First-principles data

Crystal, Space group, expt., Functional, Remark, Result
CdI2-type MnI2, -, "ordered moment = 4.6 μB (trigonal, for Mn, 1.3 K)", r²SCAN+D4, -, m_spin(Mn) 4.54 μB
CsMnBr3, No. 194, "ordered moment = 3.5 μB (CsNiCl3 type, for Mn, 4.5 K)", revPBE+D3, D3 may have made this false, m_spin(Mn) 4.38 μB
half-Heusler MnPtSn, F-43m, "ordered moment = 3.52 μB (cubic half-Heusler, for Mn, 2 K, powder neutron diffraction)", MS2, -, m_spin(Mn) 3.98 μB
BaMnO3, No. 186, "BaMnO3 (hexagonal, P63/mmc): ordered moment = 3 μB (for Mn, 1.8 K)", LAK, -, m_spin(Mn) 2.50 μB
AlB2-type MnB2, P6/mmm, "ordered moment = 2.6 μB (for Mn, 77 K)", PBE+D3, -, m_spin(Mn) 2.13 μB
C1b MnNiSb, -, "ordered moment = 3.85 μB (for Mn, XMCD sum rules), ordered moment = 0.19 μB (for Ni, 15 K, polarized neutron scattering)", MS2, -, m_spin(Mn) 3.74 μB; m_spin(Ni) 0.20 μB
hexagonal MnPtGa, -, -, AM05, -, m_spin(Mn) 3.38 μB
Cu2Sb-type Mn2Sb, -, "ordered moment = 2.1 μB (for Mn, site I, neutron diffraction)", DFT-LDA, -, m_spin(Mn) 1.67 μB
Mn2O3, No. 61, "ordered moment = 4.2 μB (for Mn, 2 K, neutron powder diffraction)", r²SCAN+U, -, m_spin(Mn) 3.43 μB
sursassite Mn2Al3Si3O11(OH)3, -, -, rVV10, -, m_spin(Mn) 4.17 μB
Bi2MnTe4, R-3m, "ordered moment = 4.04 μB (for Mn, 10 K, neutron powder diffraction)", r2SCAN meta-GGA, -, m_spin(Mn) 4.50 μB
MnPd, No. 221, "MnPd (P4/mmm): ordered moment = 4.4 μB (for Mn, neutron diffraction)", optB86b-vdW, -, m_spin(Mn) 3.71 μB
cubic perovskite TlMnCl3, Pm-3m, "TlMnCl3 (phase not stated): ordered moment = 4.7 μB (for Mn, 4.2 K, neutron diffraction)", BEEF-vdW, -, m_spin(Mn) 4.37 μB
pyrite-type MnSe2, Pa-3, "ordered moment = 5 μB (cubic, for Mn, 4.2 K)", vdW-DF2, -, m_spin(Mn) 4.15 μB
Heusler Cu2MnIn, -, -, MS2, -, m_spin(Mn) 3.84 μB
β-MnS, -, "ordered moment = 5 μB (β, for Mn, 4.7 K)", r²SCAN+rVV10, -, m_spin(Mn) 4.09 μB
full-Heusler Ru2MnGe, -, "ordered moment = 3.8 μB (for Mn, neutron diffraction)", r²SCANh, -, m_spin(Mn) 3.64 μB
pyrophanite (MnTiO3), No. 148, "ordered moment = 4.6 μB (for Mn, neutron diffraction)", vdW-DF-cx, -, m_spin(Mn) 3.86 μB
pyrite-type MnS2, -, "ordered moment = 5 μB (pyrite, for Mn)", PBE+D3, -, m_spin(Mn) 1.02 μB
spessartine (Mn3Al2Si3O12), -, -, DFT (PBEsol), -, m_spin(Mn) 4.21 μB
h-HoMnO3, -, "ordered moment = 3.5 μB (hexagonal, for Mn, 4.2 K)", r²SCAN+D3, 4f moments left out, m_spin(Mn) 3.16 μB
cubic MnV2O4, -, "ordered moment = 4.2 μB (for Mn, roughly, at 5 K, by neutron diffraction, on a powder), ordered moment = 1.3 μB (for V, roughly, at 5 K, by neutron diffraction, on a powder)", revPBE, -, m_spin(Mn) 3.77 μB; m_spin(V) 1.42 μB
Mn2ZnAs2, P-3m1, -, rVV10, -, m_spin(Mn) 3.05 μB
tetragonal spinel Mn3O4, -, "ordered moment = 4.2 μB (give or take 0.1, for Mn²⁺ on the tetrahedral site, the largest, at 10 K, by neutron diffraction, on a powder of the natural mineral)", HSE06 hybrid DFT, -, m_spin(Mn) 4.05 μB
MnWO4, No. 13, ordered moment = 4.42 μB (for Mn), revPBE+D3, D3 may have made this false, m_spin(Mn) 3.94 μB
half-Heusler MnIrSn, -, -, HSE06+D3, -, m_spin(Mn) 4.14 μB
orthopyroxene-type MnGeO3, -, "ordered moment = 4.27 μB (orthopyroxene (enstatite type), for Mn, 1.1 K, second Mn sublattice, neutron diffraction)", PBE+D3, D3 may have made this false, m_spin(Mn) 4.02 μB
L12 Mn3Ir, -, "ordered moment = 2.6 μB (L12 (AuCu3 type), for Mn)", rev-vdW-DF2, -, m_spin(Mn) 2.50 μB
α-MnMoO4, -, -, PBE0, -, m_spin(Mn) 4.20 μB
spinel MnCr2S4, Fd-3m, "ordered moment = 4.7 μB (for Mn, at 4.2 K, by neutron diffraction), ordered moment = 3 μB (powder, for Cr, 4.2 K, neutron diffraction)", r²SCAN+rVV10, -, m_spin(Mn) 4.11 μB; m_spin(Cr) 2.77 μB
Na2MnGe2Se6, No. 140, -, DFT-LDA, -, m_spin(Mn) 3.89 μB
orthorhombic TbMnO3, -, "ordered moment = 3.9 μB (single crystal, for Mn, 15 K, neutron diffraction)", LAK, 4f moments left out, m_spin(Mn) 3.33 μB